Calculated properties

At the LDA level, HfVS4 (P-6m2, No. 187) (+0.8% biaxial strain in the (0001) plane) shows a net moment of 0.10 μB per atom.
At the PBE level, C14 Nb2Ni3Si shows a net moment of 0.03 μB per atom.
According to PBEsol, Rh2VSn (Fm-3m) has a net moment of 0.62 μB per atom.
At the r2SCAN level, FePtNi (P3m1) (-1.5% biaxial strain in the (0001) plane) shows a net moment of 1.33 μB per atom.
At the WC level, nickel(II) carbonate (R-3c, No. 167) (spins alternating (10-10) planes) shows a net moment of 0.00 μB per atom.
According to PBE, PbVO2S (P4/mmm, No. 123) (at 6 GPa) has a net moment of 0.20 μB per atom.
As measured, Fe2AlB2 (Cmmm) has a saturation moment per atom of 0.5 μB (orthorhombic AlFe2B2 type, powder, SQUID magnetometry). At the r2SCAN level, Fe2AlB2 MAB phase shows a net moment of 0.60 μB per atom.
According to PBE, orthorhombic MnCoSi (Pnma, No. 62) (+4.5% shear strain between [010] and [100]) has a net moment of 1.15 μB per atom.
At the PBEsol level, TiMnN (I-4m2) shows a net moment of 0.87 μB per atom.
According to r2SCAN, KMnAlF6 (Imma, No. 74) has a net moment of 0.00 μB per atom.
At the r2SCAN level, MnCu2V2O8 (P-1, No. 2) shows a net moment of 0.00 μB per atom.
According to LDA, a freestanding sheet of CoVS2Br2 (+0.75% biaxial strain in its plane) has a net moment of 0.34 μB per atom.